DFT results

Compound	Symmetry	System	Functional	Remark	Result	measured
tetragonal TaMoN	P4/nmm, #129	(110) face, thickness t = 8.7 Å	HSE06	doubtful: it includes the strain energy of another functional's geometry	surface energy γ 2.64 J/m^2	-
tetragonal TiNb14Al	P4/mmm, #123	-	HSEsol	-	average DOS within approximately ±0.4 eV of the Fermi level 1.004 states/eV per atom	-
monoclinic Cd3Zn2S3Te2	Cm, #8	(010) face, thickness t = 8.3 Å	HISS	-	ionization potential (IP) 6.54 eV	-
triclinic Mo6S7Br	P1, #1	middle pair	MACE-MPA-0 (machine-learned potential)	-	E_int of the pair (< 0 for attraction) 0.387 eV	-
HfPt2S6	R-3	sheet, 1 layer	HISS+SOC	-	effective mass of electrons 1.06 m0	-
tetragonal MoPt4	I4/m, #87	-	BEEF-vdW	-	average DOS within approximately ±0.4 eV of the Fermi level 0.906 states/eV per atom	-
Mg4IrRhSn2	P-6m2	Ni substituting for Rh, 1 in 4	HSE06	-	average DOS within approximately ±0.4 eV of the Fermi level 0.261 states/eV per atom	-
orthorhombic In3AlP2As2	Amm2, #38	substitutional gallium on the indium site (site 2 of 2), 1/12 substitution	DD-r²SCANH	-	calculated maximum gap around the Fermi energy 1.523 eV; calculated highest occupied to lowest unoccupied eigenvalue gap 1.523 eV	-
tetragonal MoNi9Al2	P4/mmm, #123	substitutional zinc on the nickel site (site 3 of 4), 1/36 substitution	PET-OMat-S (machine-learned potential)	-	substitution energy E_sub 0.17 eV	-
trigonal RbNaHgF6	P312, #149	neutral rubidium self-interstitial, 27-site supercell	LDA	doubtful: the average over energy may be far from the value at the Fermi level itself, and can even change the other way	average DOS within approximately ±0.4 eV of the Fermi level 0.616 states/eV per atom	-
trigonal U2PN2	P-3m1, #164	(11-20) face, thickness t = 3.7 Å	LDA+SOC	doubtful	electron work function 3.28 eV	-
Ir2Co3Ag	Pmm2	-	GAM	-	average DOS within approximately ±0.4 eV of the Fermi level 1.194 states/eV per atom; spin polarisation near the Fermi level -45.22 %; maximum spin magnetic moment on a single atom 1.921 μ_B	-
tetragonal digallium pentatelluride	I4/m, #87	-	PBEsol	-	unit-cell edge length a 7.876 Å; unit-cell parameter c 6.810 Å	a = 7.913, c = 6.848 Å (X-ray diffraction)
cubic Ti4Co7Si6	Im-3m, #229	neutral cobalt-on-titanium antisite, 34-site supercell	r²SCAN	-	average outward movement of the atoms coordinating the defect site -0.032 Å; maximum atomic displacement in the host lattice 0.080 Å	-
Co4GaSe8	F-43m	-	PET-OMat-S (machine-learned potential)	-	bulk modulus B 60 GPa	-
beta-tellurium trioxide	-	-	HSE06	-	calculated maximum gap around the Fermi energy 2.869 eV; calculated highest occupied to lowest unoccupied eigenvalue gap 2.869 eV	optical gap = 3.1 eV (at an unstated temperature, by diffuse reflectance)
hexagonal YCo3Ga2	P6/mmm, #191	neutral yttrium vacancy (18-fold site), 36-atom cell, μi = μi(pure element)	HSE06	doubtful: it includes the strain energy of another functional's geometry	formation energy E_f 3.99 eV	-
VMo2NbSe8	P-6m2	neutral Se vacancy (site 1 of 4), 36-atom cell	PBEsol+DMFT	-	largest paramagnetic-state d-shell local moment at long times 0.709 μ_B; maximum short-time (τ = 0) d-shell moment 1.928 μ_B	-
monoclinic HfZrS2Se2	C2/m, #12	two-dimensional crystal, 2 ML	HSE03	-	ionization potential (IP) 6.37 eV	-
tetragonal Ti3VC2N2	P4/mmm, #123	substitutional tin on the vanadium site, 1/4 substitution	SG4	doubtful: it includes the strain energy of another functional's geometry	substitution energy E_sub 5.26 eV	-
monoclinic Sr3NiAu	C2/m, #12	(110) face, thickness t = 12.0 Å	r²SCAN+rVV10	-	average DOS within approximately ±0.2 eV of the Fermi level 0.812 states/eV per atom	-
rhombohedral KLuO2	R-3m, #166	(11-20) face, thickness t = 8.4 Å	r²SCAN	-	CBM depth below vacuum 1.14 eV	-
W3Mo2S10	-	neutral tungsten-on-molybdenum antisite (site 1 of 2) in a sheet, 30-site supercell	r²SCAN+rVV10	-	ionization potential (IP) 6.03 eV	-
Pd6AuZn2	Fmmm	-	PBEsol	-	bulk modulus B 183 GPa	-